* brucite-type H2CoO2, isolated sheet, 1 layer: rev-vdW-DF2 cleavage energy 0.54 J/m2
* tetragonal Al1 Ru2 Ti1 (space group P4/mmm, #123), (110) surface, 10.7 Å film: GGA-PBE (remark: doubtful: it includes the strain energy of another functional's geometry) surface energy 2.34 J/m2
* ferroelectric lithium niobate (space group R3c, #161), (11-20) surface, 5.1 Å film: HSE ionization potential 7.38 eV
* Al5PAs4 (space group R3m), (11-20) surface, 6.0 Å film: GGA-PBE surface energy 0.78 J/m2
* tetragonal Pb2 Pd1 (space group I4/mcm, #140), (101) surface, 4.5 Å film: DFT-LDA work function 4.19 eV
* Pd (palladium), thin film exposing the (001) face, about 10 Å thick, with Co for the outermost Pd: GGA-PBE density of states within about 0.2 eV of the Fermi level 1.204 states/eV per atom, spin polarisation near the Fermi level -70.77 %, largest spin moment on one atom 2.118 μB
* rhombohedral C2 Si1 W1 (space group R3m, #160): GGA-PBEsol (remark: doubtful: it includes the strain energy of another functional's geometry) formation energy 0.29 eV/atom
* monoclinic Al1 As1 Ga2 P2 (space group Cm, #8), (010) surface, 7.8 Å film: GGA-PBEsol electron affinity 4.27 eV
* In3GaAl2N6 (space group Cm): DFT-LDA (remark: doubtful: it includes the strain energy of another functional's geometry) formation energy -0.72 eV/atom
* ZrNbCN (space group P4/mmm), V substituting for Zr, 12.5% V: GGA-PBE density of states within about 0.4 eV of the Fermi level 0.398 states/eV per atom
* modderite (cobalt arsenide): r2SCAN+rVV10 density of states within about 0.4 eV of the Fermi level 0.440 states/eV per atom, largest spin moment on one atom 0.372 μB
* CsCl-type SiRu: GGA-PBE (remark: doubtful) density of states within about 0.2 eV of the Fermi level 0.130 states/eV per atom
* TiHfCN (space group P4/mmm), (110) surface, 8.9 Å film: PET-MAD-S 1.6 (machine-learned potential) surface energy 1.52 J/m2
* In1 Sb3 Se3 Te3, isolated sheet: r²SCAN (remark: doubtful) ionization potential 5.45 eV
* epsilon-Ag3Sn (space group Pmmn), (100) surface, 11.9 Å film: r²SCAN (remark: doubtful: it includes the strain energy of another functional's geometry) surface energy 0.64 J/m2
* cubic Ca1 Mg3 (space group Fm-3m, #225), Zn_Mg defect (next to 8 Mg), 1 in 24: GGA-PBEsol substitution energy 0.25 eV
* orthorhombic Ag3 Al1 (space group Pmmn, #59), (100) surface, 9.2 Å film: GGA-PBEsol surface energy 1.05 J/m2
* trigonal Al2 As1 Bi1 (space group P3m1, #156), (11-20) surface, 6.4 Å film: GGA-PBE (remark: doubtful: it includes the strain energy of another functional's geometry) surface energy 0.41 J/m2
* tetragonal Ga2 Zr3 (space group P4/mbm, #127), (100) surface, 11.0 Å film: PET-OMat-S (machine-learned potential) surface energy 1.92 J/m2
* hexagonal ZrN (zirconium nitride) (space group P63/mmc, #194), H_i[0] defect, 36-atom cell, Zr-rich: PET-OMAD-S (machine-learned potential) formation energy 0.53 eV
* hexagonal Nb1 Se4 W1 (space group P-6m2, #187), H_i[0] defect, 24-atom cell, from the pure elements: MACE-MPA-0 (machine-learned potential) (remark: doubtful: it includes the strain energy of another functional's geometry) formation energy -0.40 eV
* trigonal Hf1 Se2 Te2 Zr1 (space group P3m1, #156), Li_i[0] defect, 24-atom cell, from the pure elements: GGA-PBEsol (remark: doubtful: it includes the strain energy of another functional's geometry) formation energy -1.37 eV
* monoclinic O6 Si2 Sn1 Zn1 (space group C2/c, #15), (001) surface, 5.1 Å film: r²SCAN mean distance to the nearest neighbour 1.686 Å, distance between the film's outermost nuclei 4.078 Å, shortest distance between two atoms 1.577 Å
* nisbite (nickel diantimonide): DFT-LDA volume 20.4 Å³/atom [measured: volume 19.00 Å³/atom (diffraction)]